Computed values

DFT (r2SCAN) predicts that monoclinic Mg4Zr (C2/m) has a weighted surface energy of the Wulff shape of 0.96 J/m², a percentage of total facet area from the dominant form in the equilibrium morphology of 21.7 %, a degree of flatness of the equilibrium particle shape of 1.11, an elongation of the crystal's equilibrium form of 1.08, a degree of sphericity of the equilibrium crystal habit of 0.93 and an E_form (5 nm NP) of 0.171 eV atom⁻¹. DFT (r2SCAN) predicts that tetragonal Fe3Ni4 (I4/mmm) has a mass density of 8.62 g/cm3, an energy relative to competing phases of 61 meV per atom, an atomisation energy per atom of 4.71 eV atom⁻¹ and a total density of states (TDOS) at EF of 0.74 per eV per atom. When BiTh2N2 (I4/mmm) is measured, the density is 10.3 g/cm³ (U2N2Sb type, body-centered tetragonal, X-ray density). DFT (r2SCAN) gives tetragonal BiTh2N2 (I4/mmm) a mass density of 9.92 g/cm3, an energy relative to competing phases of -168 meV per atom, an atomisation energy per atom of 6.46 eV atom⁻¹ and a total density of states (TDOS) at EF of 0.16 per eV per atom. When In2Ge2O7 (C2/m) is measured, the band gap is 4.43 eV. hybrid DFT (HSE06) predicts that thortveitite-type In2Ge2O7 has a calculated smallest direct gap of 3.86 eV. DFT (r2SCAN) gives Li2Ga2TeSe3 (C2) a bulk modulus B of 37 GPa. DFT (r2SCAN) gives tetragonal Y4ScN5 (I4/m) a mass density of 5.57 g/cm3, an energy relative to competing phases of 42 meV per atom and an atomisation energy per atom of 6.41 eV atom⁻¹. the spin-polarised Bethe-Salpeter equation (on G0W0's levels from HSE06) predicts that rhombohedral ZnMnF6 (R-3) has a BSE energy of the first d-d exciton of 2.52 eV. In experiments on LiCuIn2Se4 (alloy, I-42d), the band gap is 1.5 eV. hybrid DFT (HSE06) predicts that LiCuIn2Se4 (I-4) has a calculated band-gap energy of 1.53 eV. DFT (r2SCAN) predicts that the (101) surface of PrPt2Si (Pnma) has a WF of 2.78 eV. DFT (r2SCAN) gives rhombohedral DyTaC2 (R-3m) a modulus of rigidity of 167 GPa and a Young modulus of 401 GPa. DFT (r2SCAN) predicts that the orthorhombic HfWSi(210) surface (Pnma) has a surface energy of 2.35 J/m². DFT (r2SCAN) predicts that hexagonal ZrFe3Ge2 (P6_3/mmc) has a ΔHf of -0.31 eV atom⁻¹. DFT (r2SCAN) gives the orthorhombic CuPdS2(011) surface (Pmna) a WF of 5.39 eV. DFT (r2SCAN) gives tetragonal Tm5InGa2 (I4/mcm) a ΔHf of -0.59 eV atom⁻¹. HSE06+D3 predicts that monoclinic Al5As3S3 (Cm) has an atomic volume of 21.5 Å3/atom. G₀W₀@r2SCAN predicts that tetragonal GeSiS4 (I-4) (start: r²SCAN) has a smallest direct energy gap from single-shot GW with r²SCAN orbitals and eigenvalues of 4.44 eV and a r2SCAN-based G0W0 direct–fundamental gap difference of 0.18 eV. DFT (r2SCAN) gives C15 TaV2 (Fd-3m) a mass density of 10.50 g/cm3, an energy relative to competing phases of 15 meV per atom, an atomisation energy per atom of 5.89 eV atom⁻¹ and a total density of states (TDOS) at EF of 1.72 per eV per atom. DFT (r2SCAN) gives the (100) surface of Fe3Co (P4/mmm) a r²SCAN adsorption energy of H of -0.77 eV, a r²SCAN adsorption energy of S of -2.59 eV and a hydrogen adsorption energy minus sulfur adsorption energy with the r2SCAN meta-GGA functional of 1.82 eV. HSE06+D3 predicts that MgCdSn2P4 (I-4) has a ΔHf of -0.25 eV atom⁻¹. vdW-DF-cx predicts that 2H-SnS2 (P-3m1) has a magnetization M of 0.00 μB per atom. the study of a defect (r2SCAN+rVV10, along one configuration coordinate) gives Ga on Ge's site in Ge4SiSe6 (Cc) a defect Huang-Rhys factor S of 49.5 and a room-temperature linewidth of the acceptor emission band of 0.44 eV. DFT (r2SCAN) gives tetragonal BiIn3Te2 (I4/mmm) a calculated band-gap energy of 0.00 eV. HSEsol predicts that monoclinic HfW2O8 (C2/c) has a ΔHf of -2.56 eV atom⁻¹. G0W0 with spin-orbit coupling gives AgZn2AlTe4 (I-42m) a calculated band-gap energy of 2.12 eV. DD-r2SCANH with spin-orbit coupling gives monoclinic Ba5CrN5 (C2/m) an energy by which the lowest direct gap exceeds the band gap with the DD-r2SCANH functional of 0.16 eV. DFT (r2SCAN) gives the tetragonal CdGaBO4(100) surface (I-4) a surface energy of 1.59 J/m². r2SCAN+rVV10 gives orthorhombic Pr2Cu2Sn3 (Cmcm) a mass density of 7.82 g/cm3, an energy relative to competing phases of 19 meV per atom and a total density of states (TDOS) at EF of 0.21 per eV per atom. DFT (r2SCAN) gives tetragonal Ta3Nb (P4/mmm) a weighted surface energy of the Wulff shape of 2.54 J/m², a degree of flatness of the equilibrium particle shape of 1.01, an elongation of the crystal's equilibrium form of 1, a degree of sphericity of the equilibrium crystal habit of 0.95 and an E_form (5 nm NP) of 0.359 eV atom⁻¹. DFT (r2SCAN) gives tetragonal V6MnGa (P4/mmm) a mass density of 6.78 g/cm3, an energy relative to competing phases of 90 meV per atom, an atomisation energy per atom of 4.37 eV atom⁻¹ and a total density of states (TDOS) at EF of 0.95 per eV per atom. DFT (r2SCAN) gives the tetragonal Ag8Ta3Nb4SbO24(100) surface (I4/mmm) a VBM depth below vacuum of 5.80 eV. r2SCAN+rVV10 predicts that the (110) surface of Cu3TaTe2Se2 (Cmm2) (atoms: as cut) has an E_vac − E_VBM (semilocal DFT) of 4.28 eV and an EA (semi-local DFT) of 3.01 eV. hybrid DFT (HSE06) predicts that orthorhombic GaAlN2 (Pna2_1) has a calculated band-gap energy of 4.39 eV.